- Ga2TeSe (P3m1), at 6 GPa: HSE06@PBE theoretical minimum direct energy gap 1.106 eV [lab value: GaTe0.5Se0.5 (alloy, monoclinic, C2/m): band gap 1.8 eV (nanostructure, photoluminescence)]
- monoclinic AsLiSe2 (C2/m), C2/m symmetry prior to optimization: GW (G0W0 from PBEsol) (remark: doubtful: the step to a band edge, which was taken from another method's bands, may not hold here) theoretical minimum direct energy gap 0.225 eV [lab value: AsLiSe2 (Cc): band gap 1.11 eV (powder)]
- pyrochlore yttrium pyrogermanate (Fd-3m), +1.2% [111] uniaxial strain: PW91 theoretical minimum direct energy gap 3.381 eV
- rhombohedral ordered Mg0.5Zn0.5O (R-3m), (0001)-plane biaxial strain: -0.8%: DFT (PBE) theoretical minimum direct energy gap 2.766 eV [lab value: Mg0.5Zn0.5O (alloy, P63mc): band gap 4.5 eV (film)]
- monoclinic NaOH (P21/m), -1.6% uniaxial strain along [001]: HSE06@PBE theoretical minimum direct energy gap 4.636 eV
- HfTiS4 (P-3m1): HSE03 theoretical minimum direct energy gap 0.974 eV
- tetragonal AlLa2O6Sc (I4/m), (001)-plane biaxial strain: +1%: HSE06 hybrid DFT theoretical minimum direct energy gap 5.045 eV
- tetragonal InN3ScY (I4mm), (100)-plane biaxial strain: +2%: HSE03 theoretical minimum direct energy gap 1.474 eV
- CsCl-type CsH (Pm-3m), +2.25% shear strain between [110] and [001]: DFT-LDA theoretical minimum direct energy gap 2.410 eV [lab value: CsH (Fm-3m): band gap 4.4 eV (at zero pressure)]
- 2H-CuGaO2 (P63/mmc): MS2 theoretical minimum direct energy gap 2.059 eV [lab value: CuGaO2 (Pna21): optical gap 1.47 eV (at an unstated temperature, by diffuse reflectance, on a powder)]
- tetragonal ordered Ge0.5Si0.5C (I-42d): HSE06@PBE theoretical minimum direct energy gap 2.389 eV
- orthorhombic O9TeW2 (Cmmm): HSE06@PBE theoretical minimum direct energy gap 3.240 eV
- orthorhombic Al3AsSb2 (Imm2): GW (G0W0 from PBEsol) theoretical minimum direct energy gap 1.688 eV
- tetragonal perovskite strontium zirconate: HSE06 hybrid DFT theoretical minimum direct energy gap 5.383 eV
- tetragonal HfO6SnSr2 (P4/m), pressure: 8 GPa: mBJ theoretical minimum direct energy gap 5.918 eV
- monoclinic ordered Sn0.25Ge0.75Se (Pm), +2% [100] uniaxial strain: GW (G0W0 from PBEsol) theoretical minimum direct energy gap 1.210 eV
- Ba2AsTaO6 (Fm-3m): TPSS theoretical minimum direct energy gap 2.344 eV
- trigonal ordered W0.75Mo0.25S1.75Se0.25 (P3m1), under uniaxial strain of -1.5% in the [1-100] direction, other dimensions fixed: PBE+D3(BJ) theoretical minimum direct energy gap 1.627 eV
- cubic perovskite KMgF3 (Pm-3m): PBE0@PBE theoretical minimum direct energy gap 10.27 eV
- orthorhombic BaO3PdSr (Imm2), pressure: 12 GPa: HSE06@PBE theoretical minimum direct energy gap 2.584 eV
- monoclinic Ga2In4P3Sb3 (Cm), (001)-plane biaxial strain: -1.6%: PBEsol0 theoretical minimum direct energy gap 1.112 eV
- wurtzite aluminum antimonide, (11-20) plane strained biaxially by +1%, remaining dimensions unchanged: r²SCAN+D4 theoretical minimum direct energy gap 1.362 eV [lab value: unstrained AlSb (F-43m): smallest direct gap 2.22 eV (300 K)]
- HfSnN2F2 (P-4m2): HSE06 hybrid DFT theoretical minimum direct energy gap 3.008 eV
- cubic ordered Ba0.5Ca0.5TiO3 (Fm-3m), (110)-plane biaxial strain: +3%: HSEsol theoretical minimum direct energy gap 3.006 eV